Computed values

At the r2SCAN level, Ba₂CrKO₁₂Ru₂SrTi (R3m, #160) shows a ΔEf of -2.41 eV/atom.

According to HSE06, Hg₅O₅₄W₁₈ (P31m, #157) has a calculated band gap of 0.97 eV.

At the r2SCAN level, Al₅MgNi (P2/m, #10) shows a mass per unit volume of 3.21 g/cm³, a decomposition energy (negative if stable) of 39 meV atom⁻¹, an energy of cohesion of 3.68 eV/atom and a DOS at EF of 0.29 per eV per atom.

According to r2SCAN+rVV10, NiAuO2(NO3) (Pbca) has a mass per unit volume of 6.06 g/cm³, a decomposition energy (negative if stable) of 43 meV atom⁻¹ and an energy of cohesion of 3.97 eV/atom.

At the r2SCAN+DMFT at 600 K with a fixed double counting level, ordered Ta₀.₁₂₅Nb₀.₈₇₅Mn₂Sn (I4mm, #107) shows a smaller of the magnetic-ion shares of the valence and conduction band edge states in DMFT, taken as 0 when no gap exists or a wide band sets it of 0.00 %.

According to HSE06, In₂NiTe₄ (P3̄m1, #164) has a calculated smallest direct band-gap energy Eg,dir of 1.26 eV.

At the r2SCAN+U level, BaCr₂O₆Re (P6₃22, #182) shows an elastic shear modulus of 36 GPa and an elastic modulus (E) of 97 GPa.

According to r2SCAN+rVV10, Cr₂Mg₂S₅ (C2/m, #12) has a maximum local moment m_max of 2.76 μ_B, a μ_0M_s of 0.00 T and an energy of the lowest non-ferromagnetic order relative to the ferromagnetic state of -3 meV per magnetic atom.

According to r2SCAN+U+rVV10, BiTiSiO5 (P21/c) has a volume of 12.9 A^3/atom.

According to r2SCAN+U, CsFO₅TcW (Imma, #74) has a maximum local moment m_max of 1.56 μ_B, a μ_0M_s of 0.00 T and an energy of the lowest non-ferromagnetic order relative to the ferromagnetic state of -23 meV per magnetic atom.

According to r2SCAN, O₁₀Y₆ (C2/m, #12) has a calculated smallest direct band-gap energy Eg,dir of 4.32 eV.

At the r2SCAN level, ZnAl2O4 spinel (Fd-3m) shows a ΔEf of -2.90 eV/atom. In experiments on it, the formation enthalpy is -2071 kJ/mol, or -3.0668 eV/atom (298 K).

According to r2SCAN, Ca₃O₂ (P3̄m1, #164) has a mass per unit volume of 2.79 g/cm³, a decomposition energy (negative if stable) of 119 meV atom⁻¹, an energy of cohesion of 4.84 eV/atom and a DOS at EF of 0.19 per eV per atom.

According to r2SCAN, Ga₄O₇Sr (C2/c, #15) has an elastic shear modulus of 38 GPa and an elastic modulus (E) of 100 GPa.

At the PET-MAD, harmonic, on a structure that the potential relaxed and DFT didn't level, CuMoO₃ (P2₁/m, #11) shows a lowest zone-center optical phonon frequency (MLIP, imaginary shown as negative) of -124 1/cm, a MLIP highest zone-center phonon frequency without the non-analytical correction of 990 1/cm, a minimum phonon frequency over cell-doubling q-points with a machine-learned interatomic potential (negative values denote imaginary frequencies) of -124 1/cm, a most negative phonon frequency (MLIP, 0 if no imaginary modes) of -124 1/cm and a phonon ω_max (MLIP) of 1018 1/cm.

At the r2SCAN level, AlInN₄Zn₃ (Pc, #7) shows a ΔEf of -0.36 eV/atom.

At the r2SCAN level, Co3Rh4Pt (R-3m) shows a magnetization M of 1.12 μB per atom.

According to r2SCAN, ordered Be₃As₀.₅P₁.₅ (P3̄m1, #164) has a magnetization M of 0.00 μB per atom.

According to r2SCAN+rVV10, OSSn (C2/c, #15) has a mass per unit volume of 4.92 g/cm³, a decomposition energy (negative if stable) of 187 meV atom⁻¹ and an energy of cohesion of 4.18 eV/atom. As measured, OSSn (phase not stated) has a density of 5.31 g/cm³ (experimental, not X-ray).

According to r2SCAN, BiCGaO₅ (Pnma, #62) has a calculated smallest direct band-gap energy Eg,dir of 4.24 eV.

At the r2SCAN level, NbTi₂Zr (P3̄m1, #164) shows a mass per unit volume of 6.09 g/cm³, a decomposition energy (negative if stable) of 81 meV atom⁻¹, an energy of cohesion of 5.29 eV/atom and a DOS at EF of 1.00 per eV per atom.

At the r2SCAN level, N₆Ti₄Y (Cmcm, #63) shows a mass per unit volume of 5.24 g/cm³, a decomposition energy (negative if stable) of -27 meV atom⁻¹, an energy of cohesion of 6.52 eV/atom and a DOS at EF of 0.16 per eV per atom.

At the r2SCAN+rVV10 level, Ag4WTe4 (P-1) shows a ΔEf of -0.06 eV/atom.

At the r2SCAN+rVV10 level, the (11-20) surface of Ba5Sb3 (P63/mcm) shows a surface energy γ of 0.63 J m⁻².

At the r2SCAN with spin-orbit coupling, self-consistent level, MnTe₂ (P3̄m1, #164) shows a MAE per unit volume K in r2SCAN with self-consistent spin-orbit coupling of 5.14 MJ/m³ and a magnetocrystalline anisotropy energy per magnetic site in r2SCAN with self-consistent spin-orbit coupling of 2.546 meV.

At the r2SCAN level, B₃Co₃Ni₄ (0001) (P6₃mc, #186) shows a surface energy γ of 2.56 J m⁻².

According to r2SCAN, Mn₃SiY₂ (101̄1) (R3̄m, #166) has an electron work function of 2.98 eV.

At the r2SCAN+U level, CaMnO₄Se (Pnma, #62) shows a magnetization M of 0.00 μB per atom.

At the r2SCAN+U level, CaCr2O4 (Pnma) shows a ΔEf of -2.71 eV/atom. Measurements on it find a formation enthalpy of -1830 kJ/mol (298 K, thermochemical tables).

According to r2SCAN, CFe₆ (P3̄m1, #164) has a ΔEf of 0.16 eV/atom.

According to r2SCAN, C₂CeTa (R3̄m, #166) has a magnetization M of 0.00 μB per atom.

At the r2SCAN+rVV10 level, Al₃MnPS₄ (P3m1, #156) shows a mass per unit volume of 2.76 g/cm³, a decomposition energy (negative if stable) of 114 meV atom⁻¹ and an energy of cohesion of 4.41 eV/atom.